Calculated properties

maldonite (Au<sub>2</sub>Bi) / PBEsol / VRH Poisson's ratio 0.392 / longitudinal sound speed in the polycrystalline material 3.178 km s⁻¹ / polycrystalline transverse sound velocity 1.339 km s⁻¹ / θ<sub>D</sub>^el 163.8 K [experiment: Debye temperature 153 K (cubic Laves phase, single crystal, calorimetric, low-temperature heat capacity)]
cubic LiGa<sub>3</sub> (space group #221) / BLYP / VRH Poisson's ratio 0.375 / longitudinal sound speed in the polycrystalline material 2.958 km s⁻¹ / polycrystalline transverse sound velocity 1.324 km s⁻¹ / θ<sub>D</sub>^el 166.2 K
cubic BaTiO<sub>3</sub> (space group #221) / PBE / VRH Poisson's ratio 0.226 / longitudinal sound speed in the polycrystalline material 7.203 km s⁻¹ / polycrystalline transverse sound velocity 4.288 km s⁻¹ / θ<sub>D</sub>^el 598.1 K [experiment: BaTiO3 (P4mm): Poisson's ratio 0.3 (ceramic, poled, 5.55 g/cm3), longitudinal speed of sound 5.3 km/s (piezoelectric transducer material), transverse speed of sound 3160 m/s (298 K, poled ceramic, constant D (piezoelectrically stiffened))]
cubic Li<sub>3</sub>SbTe<sub>4</sub> (space group #215) / PBE / VRH Poisson's ratio 0.255 / longitudinal sound speed in the polycrystalline material 1.735 km s⁻¹ / polycrystalline transverse sound velocity 0.995 km s⁻¹ / θ<sub>D</sub>^el 96.36 K
CsCl-type AlCo / PBEsol / VRH Poisson's ratio 0.246 / longitudinal sound speed in the polycrystalline material 7.458 km s⁻¹ / polycrystalline transverse sound velocity 4.329 km s⁻¹ / θ<sub>D</sub>^el 638.4 K [experiment: Debye temperature 630 K (calorimetric, adiabatic low-temperature calorimetry)]
cubic MgLiBi (space group #216) / PBEsol / VRH Poisson's ratio 0.302 / longitudinal sound speed in the polycrystalline material 3.169 km s⁻¹ / polycrystalline transverse sound velocity 1.688 km s⁻¹ / θ<sub>D</sub>^el 198.5 K
B2 ScAl / PBE / VRH Poisson's ratio 0.275
cubic ZnTe (space group #216) / PBEsol / VRH Poisson's ratio 0.294 / longitudinal sound speed in the polycrystalline material 3.803 km s⁻¹ / polycrystalline transverse sound velocity 2.054 km s⁻¹ / θ<sub>D</sub>^el 224.9 K [experiment: Poisson's ratio 0.3, longitudinal speed of sound 3.8 km/s (298 K), Debye temperature 223.2 K (0 K value from elastic constants)]
cubic YPdBi (space group #216), at the lattice parameters of YNiBi / LDA / VRH Poisson's ratio 0.330 / longitudinal sound speed in the polycrystalline material 4.783 km s⁻¹ / polycrystalline transverse sound velocity 2.410 km s⁻¹ / θ<sub>D</sub>^el 290.8 K
zinc-blende ZnSe (space group #216) / PBEsol+D3(BJ)+SOC / VRH Poisson's ratio 0.318 / longitudinal sound speed in the polycrystalline material 4.446 km s⁻¹ / polycrystalline transverse sound velocity 2.296 km s⁻¹ / θ<sub>D</sub>^el 274.1 K [experiment: Poisson's ratio 0.29, longitudinal speed of sound 4.37 km/s, transverse speed of sound 2.46 km/s, Debye temperature 278.5 K (from elastic constants, ultrasonic elastic constants at low temperature)]
rock-salt NaCl (space group Fm-3m) / PBE / VRH Poisson's ratio 0.250 / longitudinal sound speed in the polycrystalline material 4.532 km s⁻¹ / polycrystalline transverse sound velocity 2.617 km s⁻¹ / θ<sub>D</sub>^el 302.9 K [experiment: Poisson's ratio 0.25 (cubic, polycrystal, 293 K), longitudinal speed of sound 4.555 km/s (rock salt, 298 K, Hill average of measured single-crystal constants, ultrasonic pulse), transverse speed of sound 2.7 km/s (298 K), Debye temperature 308 K (calorimetric, from low-temperature specific heat)]
cubic Ge<sub>3</sub>As<sub>4</sub> (space group #215) / PBE / VRH Poisson's ratio 0.253 / longitudinal sound speed in the polycrystalline material 4.070 km s⁻¹ / polycrystalline transverse sound velocity 2.342 km s⁻¹ / θ<sub>D</sub>^el 267.8 K
tetragonal Au (space group #139) / PBE (remark: doubtful) / VRH Poisson's ratio 0.437 / longitudinal sound speed in the polycrystalline material 3.006 km s⁻¹ [experiment: Au (fcc, Fm-3m): Poisson's ratio 0.44; Au (phase not stated): longitudinal speed of sound 3.24 km/s (hard drawn, isotropic)]
rock-salt PbTe (space group #225) / PBEsol / VRH Poisson's ratio 0.247 / longitudinal sound speed in the polycrystalline material 3.136 km s⁻¹ / polycrystalline transverse sound velocity 1.818 km s⁻¹ / θ<sub>D</sub>^el 186.7 K [experiment: Poisson's ratio 0.26, longitudinal speed of sound 2807 m/s, transverse speed of sound 1610 m/s (300 K, ultrasonic pulse-echo), Debye temperature 130 K (calorimetric)]
Cs2NaFeF6 (space group Fm-3m) / LDA / VRH Poisson's ratio 0.287 / longitudinal sound speed in the polycrystalline material 4.238 km s⁻¹ / polycrystalline transverse sound velocity 2.315 km s⁻¹ / θ<sub>D</sub>^el 309.9 K
ZB GaAs / PBE / VRH Poisson's ratio 0.228 / hardness (Vickers, empirical estimate) 6.128 GPa / longitudinal sound speed in the polycrystalline material 4.769 km s⁻¹ / polycrystalline transverse sound velocity 2.832 km s⁻¹ / θ<sub>D</sub>^el 324.9 K [experiment: Poisson's ratio 0.24, Knoop hardness 750 kgf/mm², or 7.35 GPa (cubic, 298 K), longitudinal speed of sound 5.15 km/s (acoustic velocity for backward Brillouin scattering), transverse speed of sound 3.35 km/s (300 K), Debye temperature 345 K (zincblende, 0 K, from elastic constants)]